Compound, System, observed, Method, Remark, Result
layered hexagonal (held flat) GaN with La on 33.3% of the cation sites, "clamped to the wurtzite phase's (0001) plane at 0% biaxial strain, one quasi-random Ga32La16N48 cell", -, HSE06 on r2SCAN+rVV10 geometries, this method missed its lab check, calculated bandgap (counting any defect levels) 1.84 eV
wurtzite GaN with Zn on 16.7% of the cation sites and Nb on 8.33% of the cation sites, "stress-free, one quasi-random Ga36Zn8Nb4N48 cell", -, HSE06 on r2SCAN+rVV10 geometries, this method missed its lab check, calculated bandgap (counting any defect levels) 2.29 eV
"wurtzite AlN alloyed with Mg and Zr at 16.7% and 16.7% of the cation sites, respectively", "(0001) thin film under +3% biaxial strain, one quasirandom Al32Mg8Zr8N48 supercell", -, HSE06 on r2SCAN+rVV10 geometries, this method missed its lab check, calculated bandgap (counting any defect levels) 2.82 eV
polar orthorhombic ZrO2 (space group 29) with cation-site Mg at 3.12% and compensating O vacancies on 1.56% of the O sublattice, "(111) thin film, in-plane biaxial strain -1%, one Zr31MgO63 quasirandom supercell, homogeneous ferroelectric switching along the Pbcm path in which O²⁻ penetrates the cation planes", -, HSE06 on r2SCAN+rVV10 geometries, -, calculated bandgap (at the transition state) 4.91 eV
"ZrO2 (polar orthorhombic, No. 29) doped with Sr and Mo on 3.12% and 3.12% of the cation sites respectively", "fully relaxed, single Zr30SrMoO64 SQS", -, hybrid DFT (HSE06), not checked against measurements, calculated bandgap (counting any defect levels) 3.48 eV
polar orthorhombic (Pca21) Hf0.5Zr0.5O2 with Ti on 6.25% of the cation sites, "(111) film at 0% biaxial strain, one quasi-random Hf15Zr15Ti2O64 cell", -, HSE06 on r2SCAN+rVV10 geometries, not checked against measurements, calculated bandgap (counting any defect levels) 4.68 eV
triclinic WO3, -, band gap = 2.75 eV (triclinic delta), optB88-vdW//rev-vdW-DF2, has imaginary modes; on a k-mesh that can miss the band edges, calculated bandgap 1.80 eV
polar orthorhombic ZrO2 (space group 29) with cation-site Gd at 6.25% and compensating O vacancies on 1.56% of the O sublattice, "(001) thin film, in-plane biaxial strain +2%, one Zr30Gd2O63 quasirandom supercell, homogeneous ferroelectric switching along the Pbcm path in which O²⁻ penetrates the cation planes", -, HSE06 on r2SCAN+rVV10 geometries, 4f levels left out, calculated bandgap (at the transition state) 4.36 eV
"layered hexagonal phase of Al0.67Sc0.33N with a lanthanum cation fraction of 4.17%, constrained to stay flat", "fully relaxed, single Al30Sc16La2N48 SQS", -, DFT (LDA), the same calculation in HSE06 missed its lab check, calculated bandgap (counting any defect levels) 1.15 eV
a 5-layer stack of WSe2 in AbA BcB CbC BcB CaC stacking, "sites lettered from the bottom, anions in capitals", -, r2SCAN+rVV10, not checked against measurements, calculated bandgap 1.23 eV
polar orthorhombic (Pca21) Hf0.5Zr0.5O2 with N on 3.12% of the anion sites and compensating vacancies on 1.56% of the O sites, "stress-free, one quasi-random Hf16Zr16O61N2 cell, uniform polarization reversal with the polar and spacer layers swapping roles", -, HSE06 on r2SCAN+rVV10 geometries, -, calculated bandgap (at the transition state) 4.45 eV
5-layer stack of WS2 in AbA BcB AbA BcB CbC stacking, "site order: bottom to top, uppercase = anion", -, HSE06 on r2SCAN+rVV10 geometries, not checked against measurements, calculated bandgap 1.69 eV
polar orthorhombic Hf0.5Zr0.5O2 (space group 29) with cation-site Y at 6.25% and compensating O vacancies on 1.56% of the O sublattice, "-2% biaxial strain relative to the polar phase's (001) plane, lowest-energy orientation for this phase, one Hf15Zr15Y2O63 SQS cell", -, HSE06 on r2SCAN+rVV10 geometries, not checked against measurements, calculated bandgap (counting any defect levels) 4.94 eV
α-PbO2-type TiO2 with 1 Si substituted for Ti per 16 formula units, unstressed C2 phase, -, HSE06 on r2SCAN+rVV10 geometries, not checked against measurements; the α-PbO2-type cell's phonons weren't tested, calculated bandgap 4.09 eV
"layered hexagonal phase of GaN with a gadolinium cation fraction of 8.33%, constrained to stay flat", "-3% biaxial strain relative to the wurtzite phase's (0001) plane, one Ga44Gd4N48 SQS cell", -, HSE06 on r2SCAN+rVV10 geometries, this method missed its lab check; 4f levels left out, calculated bandgap (counting any defect levels) 2.40 eV
monoclinic ZrO2 of space group P21/c doped with Ga at a 6.25% cation-site fraction and F at a 3.12% anion-site fraction, "fully relaxed, single Zr30Ga2O62F2 SQS", -, hybrid DFT (HSE06), not checked against measurements, calculated bandgap (counting any defect levels) 5.34 eV
HfO2 in the polar orthorhombic Pca2_1 phase, "pinned to the (011) surface mesh of the polar phase at 0% biaxial strain, own lowest-energy film orientation", -, DFT-PBEsol, not checked against measurements, calculated bandgap 4.38 eV
antipolar orthorhombic (Pbca) HfO2 with Ba on 6.25% of the cation sites and compensating vacancies on 3.12% of the O sites, "stress-free, one quasi-random Hf30Ba2O62 cell", -, HSE06 on r2SCAN+rVV10 geometries, not checked against measurements, calculated bandgap (counting any defect levels) 5.75 eV
polar orthorhombic (Pca21) HfO2 with Lu on 6.25% of the cation sites and Ta on 6.25% of the cation sites, "stress-free, one quasi-random Hf28Lu2Ta2O64 cell, uniform polarization reversal through the tetragonal structure", -, HSE06 on r2SCAN+rVV10 geometries, -, calculated bandgap (at the transition state) 5.52 eV
wz-AlN with a cation-site Sc concentration of 50%, "(0001) thin film under -1% biaxial strain, one quasirandom Al24Sc24N48 supercell", -, HSE06 on r2SCAN+rVV10 geometries, this method missed its lab check, calculated bandgap (counting any defect levels) 4.07 eV
"HfO2 (polar orthorhombic, No. 29) doped with La and Nb on 6.25% and 6.25% of the cation sites respectively", "(001) thin film under -2% biaxial strain, one quasirandom Hf28La2Nb2O64 supercell", -, HSE06 on r2SCAN+rVV10 geometries, not checked against measurements, calculated bandgap (counting any defect levels) 4.60 eV
wz-Al0.75Sc0.25N with a cation-site Gd concentration of 12.5%, "fully relaxed, single Al30Sc12Gd6N48 SQS", -, HSE06 on r2SCAN+rVV10 geometries, this method missed its lab check; 4f levels left out, calculated bandgap (counting any defect levels) 4.24 eV
RP Sr3Zr2O7, "(001) film at 0% biaxial strain, space group Cmc21", -, DD-PBE0 on r2SCAN+rVV10 geometries, not checked against measurements, calculated bandgap 5.96 eV
polar orthorhombic HfO2 (space group 29) with cation-site La at 6.25% and compensating O vacancies on 1.56% of the O sublattice, "fully relaxed, one Hf30La2O63 SQS, uniform switching through the tetragonal P4_2/nmc structure", -, HSE06 on r2SCAN+rVV10 geometries, the tetragonal structure is distorted, calculated bandgap (at the transition state) 5.81 eV